{"compound": "orthorhombic LaScO3", "space_group": "Pnma, orthorhombic", "method": "MACE-MPA-0+D3(BJ) (machine-learned potential)", "cell volume per atom [Å3/atom]": 13, "expt.": "volume = 13.31 Å³/atom (diffraction)"}
{"compound": "Al2GaB3N3As3", "space_group": "P-62m", "method": "MACE-MPA-0+D3(BJ) (machine-learned potential)", "remark": "doubtful: it relaxed to a cell whose proportions differ from the given one's by over 8%", "E_form [eV atom⁻¹]": -0.1}
{"compound": "scandium aluminum oxide ScAlO3", "space_group": "R3c, rhombohedral", "system": "(11-20)-oriented surface, 7.7 Å film", "method": "PBE", "ionisation energy [eV]": 6.6}
{"compound": "Be3CS", "space_group": "P3m1, trigonal", "system": "under -1.2% of biaxial strain in the (0001) plane (on the ordered crystal's own axes)", "method": "PBE0@PBE", "computed width of the largest electronic gap close to EF [eV]": 2.874, "computed energy separation between the highest filled and lowest empty states [eV]": 2.874}
{"compound": "cadmium scandium indium oxide CdScInO4", "space_group": "R3m, rhombohedral", "system": "(11-20)-oriented surface, 5.2 Å film", "method": "r2SCAN", "surface energy γ [J m⁻²]": 1.2}
{"compound": "C", "system": "sheet", "method": "r2SCAN+D3(BJ)", "computed width of the largest electronic gap close to EF [eV]": 0.510, "computed energy separation between the highest filled and lowest empty states [eV]": 0.000}
{"compound": "intermetallic AlCu", "space_group": "C2/m, monoclinic", "system": "neutral Al on the Cu site, 36-atom cell, Al-rich", "method": "SevenNet-l3i5 (machine-learned potential)", "E_form [eV]": -0.5}
{"compound": "TaNbP2O10", "space_group": "P4mm, tetragonal", "method": "r2SCAN", "remark": "doubtful", "harmonic mean of the directional hole effective masses [mₑ]": 1.893}
{"compound": "cubic spinel ZnIn2O4", "system": "neutral In vacancy, 28-atom cell", "method": "HSEsol", "computed width of the largest electronic gap close to EF [eV]": 0.744, "computed energy separation between the highest filled and lowest empty states [eV]": 0.000, "M_tot per cell [μ_B]": 3, "highest spin magnetic moment among all atomic sites [μ_B]": 0.437}
{"compound": "Ge2PBr", "system": "I dopant on a Br site in a sheet, 1 in 8", "method": "r2SCAN", "remark": "doubtful: it includes the strain energy of another functional's geometry", "substitutional energy [eV]": 0.4}
{"compound": "ZnCl2", "space_group": "P42/nmc", "system": "sheet, 5 layers", "method": "vdW-DF-cx", "ionisation energy [eV]": 7.7}
{"compound": "intermetallic HfCo2", "space_group": "Fd-3m, cubic", "system": "Ni dopant on a Co site, 1 in 16", "method": "RPBE", "remark": "doubtful: it includes the strain energy of another functional's geometry", "substitutional energy [eV]": -0.3}
{"compound": "indium gallium aluminum phosphide InGaAlP3", "space_group": "Cm, monoclinic", "system": "(010)-oriented surface, 7.9 Å film", "method": "r2SCAN+D3(BJ)", "conduction band minimum below the vacuum level [eV]": 4.0}
{"compound": "V2Cl3Br3", "system": "atomically thin sheet", "method": "WC", "net spin moment [μ_B/atom]": 0.5}
{"compound": "zirconium titanium oxide ZrTiO4", "space_group": "I41/a, tetragonal", "system": "(001)-oriented surface, 10.4 Å film", "method": "PBEsol", "ionisation energy [eV]": 7.4}
{"compound": "hafnium titanium silicide HfTiSi2", "space_group": "P21/m, monoclinic", "system": "(010)-oriented surface, 9.2 Å film", "method": "PW91", "remark": "doubtful: it includes the strain energy of another functional's geometry", "surface energy γ [J m⁻²]": 1.8}
{"compound": "rock-salt PbTe(001)", "system": "12.9 Å film", "method": "PBEsol", "ionisation energy [eV]": 4.6, "expt.": "PbTe (Fm-3m): ionisation energy = 5 eV (sum of gap and electron affinity)"}
{"compound": "Pt2GeSi(100)", "space_group": "Pmn21, orthorhombic", "system": "3.7 Å film", "method": "PBE", "surface energy γ [J m⁻²]": 0.8}
{"compound": "vanadium sulfide VS2", "space_group": "P-3m1, trigonal", "system": "atomically thin sheet, 1 layer", "method": "PBE+D3(BJ)", "cleaving energy [J m⁻²]": 0.6}
{"compound": "MgCdZn2O4", "space_group": "Amm2", "system": "(010) surface, 7.9 Å film", "method": "r2SCAN", "ionisation energy [eV]": 5.7}
{"compound": "Al3As2Sb", "space_group": "I-4m2, tetragonal", "system": "Zn dopant on an Al site (next to 4 As), 1 in 15", "method": "PBEsol", "computed width of the largest electronic gap close to EF [eV]": 1.041, "computed energy separation between the highest filled and lowest empty states [eV]": 0.000}
{"compound": "titanium tantalum silicide TiTaSi4", "space_group": "F222, orthorhombic", "system": "(110)-oriented surface, 8.3 Å film", "method": "r2SCAN", "remark": "doubtful: it includes the strain energy of another functional's geometry", "surface energy γ [J m⁻²]": 2.6}
{"compound": "alpha-SnO", "space_group": "P4/nmm, tetragonal", "system": "atomically thin sheet, 1 layer", "method": "revPBE+D3(BJ)", "conduction band minimum below the vacuum level [eV]": 2.2, "expt.": "SnO (P4/nmm): electron affinity = 3.8 eV (printed film about 4 nm thick, UPS)"}
{"compound": "SnGeSeTe", "space_group": "R3m, rhombohedral", "method": "HSE06@PBE", "computed minimum direct energy gap [eV]": 0.270}
{"compound": "magnesium zinc oxide MgZnO2", "space_group": "R3m, rhombohedral", "system": "(11-20)-oriented surface, 8.2 Å film", "method": "HSE06", "computed minimum direct energy gap [eV]": 3.409, "expt.": "MgZnO2 (alloy, P63mc): band gap = 4.5 eV (film)"}
{"compound": "Sn3PtSe8", "space_group": "C2/m", "system": "sheet, 2 layers", "method": "LAK", "conduction band minimum below the vacuum level [eV]": 4.8}
{"compound": "Si3Ge2Sn(11-20)", "space_group": "P3m1, trigonal", "system": "8.1 Å film, hydrogen-capped", "method": "RPBE", "ionisation energy [eV]": 4.5}
{"compound": "B4 ZnO(10-10)", "system": "11.4 Å film", "method": "PBE", "conduction band minimum below the vacuum level [eV]": 4.9, "expt.": "electron affinity = 4.6 eV ((10-10) face)"}
{"compound": "Hf5C2N3(100)", "space_group": "R-3m, rhombohedral", "system": "8.3 Å film", "method": "PET-OMAD-S (machine-learned potential)", "surface energy γ [J m⁻²]": 3.7}
{"compound": "akimotoite (MgSiO3)", "method": "r2SCAN", "a-axis lattice constant [Å]": 4.730, "unit-cell edge length c [Å]": 13.54, "density ρ [g/cm^3]": 3.813, "mean nearest-neighbour distance [Å]": 1.810, "minimum atomic pair distance r_min [Å]": 1.764, "expt.": "a = 4.722, c = 13.56 Å (ilmenite, hexagonal setting, powder X-ray diffraction), density = 3.8 g/cm³ (ilmenite, 298 K)"}
{"compound": "Ge3Si5", "space_group": "R3m, rhombohedral", "system": "Sb dopant on a Ge site (site 3 of 3), 1 in 12", "method": "PBE", "substitutional energy [eV]": 1.0}
{"compound": "SnSSe", "space_group": "P-3m1, trigonal", "system": "As dopant on a Se site, 1 in 8", "method": "PBE+D3", "remark": "doubtful: it includes the strain energy of another functional's geometry", "substitutional energy [eV]": 1.6}